We ran DFT-r2SCAN on BaSrZr2O6 in R3, #146 and found that its formation energy is -3.50 eV/atom. When Ag2In2GeO6 in C2/m, #12 is calculated with DFT-PBEsol, the volume is 14.6 Å³/atom. When Sr2LaAl9 in R-3m, #166 (fixed Ca2LaAl9 cell) is calculated with DFT-r2SCAN, the resistivity at 300 K is 30.9 μΩ cm. We ran DFT-HSE06 on Y2ScGaN4 in Pmmm (on the lattice of Y2ScInN4) and found that its calculated band gap is 1.40 eV. When CeAu2Cd in Fm-3m, #225 is calculated with DFT-PBEsol (remark: doubtful), the magnetic moment is 0.11 μB/atom. We ran MACE-MPA-0 (machine-learned potential) on InGa5P3As3 in P3m1, #156 and found that its lowest optical phonon at the zone centre (negative if imaginary) is 36.63 cm⁻¹. We ran HSE06+D3 on AsCl2Br in P1, #1 (pressure: 2 GPa) and found that its lattice constant a is 4.075 Å, its lattice constant b is 5.369 Å, its lattice constant c is 6.101 Å, its density is 3.324 g/cm³, its mean distance to the nearest neighbour is 2.226 Å and its shortest distance from As to its first shell of neighbours is 2.186 Å. We ran DFT-PBEsol on zinc-blende BP in F-43m, #216 (-2% [110] uniaxial strain) and found that its static dielectric constant is 9.5. As measured, unstrained BP (F-43m) has a static permittivity of 11. We ran DFT-r2SCAN on Ca2PtAu3 in R-3m (on the lattice of Ca2PtNi3) and found that its resistivity from phonons at 300 K (in the basal plane) is 13.30 μΩ cm, its resistivity from phonons at 300 K (along c) is 18.53 μΩ cm, its electron-phonon coupling constant λ is 0.302 and its electrons' mean free path at 300 K is 8.973 nm. We ran DFT-r2SCAN on Cs2TiCl6 in Fm-3m and found that its formation energy is -2.16 eV/atom. Experiment gives it a formation enthalpy of -1797 kJ/mol. When LiTlCl2 in Cmcm, #63 is calculated with DFT (LDA) (remark: without LO-TO splitting), the highest zone-center phonon is 405 cm-1. We ran DFT-r2SCAN on Rh3Sn in I4/mmm, #139 and found that its density is 11.75 g/cm³, its mean distance to the nearest neighbour is 2.753 Å, its lattice constant a is 3.990 Å, its lattice constant c is 7.589 Å and its shortest distance from Rh to another atom is 2.753 Å. We ran DFT-PBEsol on cubic perovskite SrFeO3 in Pm-3m and found that its lowest optical phonon at the zone centre (negative if imaginary) is 165.5 cm⁻¹. We ran DFT-HSE06 on Pd2PtAu in P4/mmm, #123 and found that its volume is 15.6 Å³/atom. We ran DFT-PBEsol on TaTiN in P-3m1, #164 and found that its volume is 12.6 Å³/atom. We ran BEEF-vdW on YIn2Te2S2 in Cm, #8 and found that its density of states within about 0.2 eV of the Fermi level is 0.314 states/eV per atom. We ran DFT-PBEsol on CaMgAl in Imma, #74 and found that its formation energy is -0.20 eV/atom. We ran DFT-HSE06 on RhCu2 in Immm and found that its calculated band gap is 0.00 eV. We ran MACE-MPA-0 (machine-learned potential) on Y2ZnIn in P4/mmm, #123 (+2.4% [001] uniaxial strain) and found that its lowest optical phonon at the zone centre (negative if imaginary) is 87.99 cm⁻¹. We ran Stillinger-Weber (force field) on Zn5SSe3Te in R3m, #160 and found that its elastic constant C44 is 26.87 GPa, its Poisson's ratio (Hill average) is 0.319, its longitudinal speed of sound in a polycrystal is 4.944 km/s, its transverse speed of sound in a polycrystal is 2.548 km/s and its elastic Debye temperature is 296.5 K. When Ti4MoWC4 in Pm, #6 is calculated with SevenNet-l3i5 (machine-learned potential), the bulk modulus is 217 GPa. We ran r²SCAN0+SOC on InGaAl4N3P3 in Cm, #8 and found that its calculated smallest direct gap is 2.154 eV. We ran B3PW91 on Cu2GaBTe4 in I-4 (-1% uniaxial strain along [100]) and found that its calculated smallest direct gap is 2.094 eV. When CsLaSe2O8 in P-3m1, #164 is calculated with DFT-HSE06, the calculated smallest direct gap is 6.201 eV. We ran r²SCAN+rVV10 on Sb2S2Se in R-3m, #166 (pressure: 3 GPa) and found that its calculated band gap is 0.35 eV. Experimentally, Sb2S2Se (alloy, Pnma) has a band gap of 1.42 eV (film, optical transmission). When CsKH2I4 in I422, #97 (pressure: 0.5 GPa) is calculated with DFT-r2SCAN (remark: without LO-TO splitting), the highest zone-center phonon is 780 cm-1. We ran SevenNet-l3i5 (machine-learned potential) on FeRh3Al2 in P4/mmm, #123 and found that its elastic constant C44 is 64.18 GPa, its Poisson's ratio (Hill average) is 0.346, its longitudinal speed of sound in a polycrystal is 4.630 km/s, its transverse speed of sound in a polycrystal is 2.247 km/s and its elastic Debye temperature is 317.5 K. We ran DFT-PBEsol on Mg3Y in Pm-3m, #221 and found that its lattice constant a is 4.627 Å, its density is 2.712 g/cm³ and its mean distance to the nearest neighbour is 3.272 Å. We ran PET-MAD-S 1.6 (machine-learned potential) on MgCd2Zn2S5 in R3m, #160 and found that its bulk modulus is 64 GPa. We ran PET-OMAD-S+D3(BJ) (machine-learned potential) on GaSF in R3m, #160 (pressure: 6 GPa) (remark: without LO-TO splitting) and found that its highest zone-center phonon is 626 cm-1. We ran SevenNet-0 (machine-learned potential) on Y2ScAlO6 in C2/m, #12 and found that its volume is 11.6 Å³/atom. We ran DFT-HSE06 on MgHgZnCdTe4 in Cm, #8 and found that its mean distance from Zn to its 4 nearest neighbours is 2.704 Å and its mean distance from Cd to its 4 nearest neighbours is 2.823 Å.